Calculated properties

Task: estimate the HSEsol result for RbKNaTlF$_6$ in P2$_1$, no. 4.
Answer: calculated least direct gap 5.82 eV, calculated band gap with spin-orbit coupling 5.69 eV, density 4.34 g/cm³ and energy above competing phases 42 meV/atom

When GaTe (C2/m) is measured, the band gap is 1.69 eV (298 K). When GaTe (P63/mmc) is measured, the smallest direct gap is 1.45 eV (film, optical transmission).
Q: What does hybrid DFT (HSE06) give for gallium telluride in R3m, no. 160?
A: The calculated least direct gap is 1.57 eV and the calculated band gap with spin-orbit coupling is 1.15 eV.

Q: What does hybrid DFT (HSE06) give for potassium zinc arsenide (K$_4$ZnAs$_2$) in R$\bar{3}$m, no. 166?
A: The calculated least direct gap is 1.49 eV and the calculated band gap with spin-orbit coupling is 1.41 eV.

Q: What does r²SCAN+rVV10 give for HgZn$_3$Se$_3$S in Cm, no. 8?
A: The calculated least direct gap is 1.20 eV.

Experimentally, LiTaO3 (R3c) has a smallest direct gap of 4.9 eV (298 K).
Q: What does hybrid DFT (HSE06) give for ilmenite-type lithium tantalate?
A: The calculated least direct gap is 6.12 eV.

Task: estimate the hybrid DFT (HSE06) result for calcium lead selenide (Ca$_3$PbSe$_4$) in P2/c, no. 13.
Answer: calculated least direct gap 3.39 eV and calculated band gap with spin-orbit coupling 2.79 eV

Task: estimate the r²SCANh result for titanium tungsten oxide (TiWO$_5$) in Pnma, no. 62.
Answer: calculated least direct gap 3.60 eV, density 4.45 g/cm³ and energy above competing phases 48 meV/atom

Q: What does hybrid DFT (HSE06) give for GdMgBO$_4$ in Pnma, no. 62?
A: The calculated least direct gap is 7.01 eV.